Simulation summary

| Formula | Space group | System | Method | Remark | V/N [Å³/atom] | experiment |
|---|---|---|---|---|---|---|
| NbOI<sub>2</sub> | #5 | uniaxially strained by -2% along [001] | DFT (LDA) | doubtful | 25.6 | - |
| MnRhNiPb | F-43m | - | DFT (PBEsol) | - | 14.9 | - |
| AlScYN<sub>3</sub> | #107 | at 3 gigapascals | CHGNet 0.3.0+D3(BJ) (machine-learned potential) | - | 11.5 | - |
| L10 NiMn | #123 | at 9 gigapascals | DFT (r2SCAN) | doubtful: the run may have ended in a false, metastable or unconverged electronic or spin state | 11.4 | NiMn (P4/mmm) at ambient pressure: volume 11.89 Å³/atom (diffraction) |
| α-GaAsO4 | P3121 | -2% biaxial strain in the (0001) plane | DFT (PBE) | - | 14.2 | unstrained GaAsO4 (P3121): volume 13.63 Å³/atom (293 K, diffraction) |
| Hg<sub>2</sub>Cu<sub>2</sub>N | #123 | - | PET-OMat-S (machine-learned potential) | - | 17.6 | - |
| SiTeO4 | Cmmm | at 20 GPa | PET-OMAD-S+D3(BJ) (machine-learned potential) | - | 10.1 | - |
| HfZr2Ti2N5 | I4/mmm | -2.4% biaxial strain in the (110) plane | DFT (PBE) | - | 10.8 | - |
| β-Cu<sub>2</sub>P<sub>2</sub>O<sub>7</sub> | - | - | CHGNet 0.3.0 (machine-learned potential) | not the ground state | 11.5 | volume 10.91 Å³/atom (diffraction) |
| D019 InTi<sub>3</sub> | - | - | DFT (PBEsol) | - | 17.4 | - |
| L12 Pt3In | Pm-3m | +1.6% biaxial strain in the (111) plane | DFT (LDA) | - | 15.9 | unstrained Pt3In (Pm-3m): volume 15.86 Å³/atom (diffraction) |
| Ni<sub>3</sub>PtFe<sub>4</sub> | #12 | (001) plane strained biaxially by +0.5% | SevenNet-0 (machine-learned potential) | - | 11.8 | - |
| wurtzite MgTe | #186 | (0001) plane strained biaxially by +2% | DFT (r2SCAN) | - | 34.6 | unstrained MgTe (P63mc): volume 32.42 Å³/atom (diffraction) |
| TiHfBiLiO<sub>6</sub> | #216 | at 3 gigapascals | DFT (r2SCAN) | - | 12.2 | - |
| GaAlAsSb | P3m1 | - | PET-MAD-S 1.6 (machine-learned potential) | - | 25.9 | - |
| AlScBN<sub>3</sub> | #164 | - | DFT (PBEsol) | - | 10.2 | - |
| CSi<sub>11</sub> | #25 | - | DFT (r2SCAN) | - | 18.2 | - |
| full-Heusler AlFe<sub>2</sub>Nb | #225 | - | MACE-MPA-0 (machine-learned potential) | - | 13.0 | - |
| ZnMgO<sub>2</sub> | #123 | (001) plane strained biaxially by -3% | PET-OMat-S+D3(BJ) (machine-learned potential) | - | 9.3 | - |
| perovskite-type NbRbO<sub>3</sub> | #38 | - | DFT (r2SCAN) | - | 13.9 | volume 13.63 Å³/atom (300 K, diffraction) |
| CuAu-ordered GaAlAs<sub>2</sub> | #115 | - | GFN1-xTB (tight binding) | - | 22.8 | - |
| GaInAsSb | #25 | (100) plane strained biaxially by +2.4% | DFT (PBEsol) | - | 29.3 | - |
| Ga<sub>5</sub>InP<sub>4</sub> | #160 | - | GFN1-xTB (tight binding) | - | 24.4 | - |
| WZ InAs | - | - | DFT (PBEsol) | - | 28.2 | InAs (F-43m): volume 27.79 Å³/atom (diffraction) |
| NbTaSb<sub>2</sub>O<sub>10</sub> | #6 | - | DFT (PBEsol) | - | 13.7 | - |
| double perovskite YNaCs<sub>2</sub>Cl<sub>6</sub> | - | - | DFT (r2SCAN) | - | 30.9 | volume 30.97 Å³/atom (diffraction) |
| Sn<sub>5</sub>S<sub>2</sub>Se<sub>3</sub> | #166 | uniaxially strained by -3% along [100] | DFT (PBE) | - | 26.3 | - |
| rocksalt ZnO | - | - | PBE+D3 | - | 10.0 | ZnO (P63mc): volume 11.90 Å³/atom (293 K, diffraction) |
| MoSrO<sub>3</sub> | #221 | at 20 gigapascals | WC | - | 11.5 | - |
| NbTaO<sub>4</sub> | #65 | - | MACE-MPA-0 (machine-learned potential) | - | 12.1 | - |
| NiCo<sub>4</sub>Si<sub>10</sub> | #71 | at 4 gigapascals | DFT (r2SCAN) | - | 12.3 | - |
| KTi2CP | P4mm | -1.5% biaxial strain in the (110) plane | MACE-MPA-0 (machine-learned potential) | - | 21.0 | - |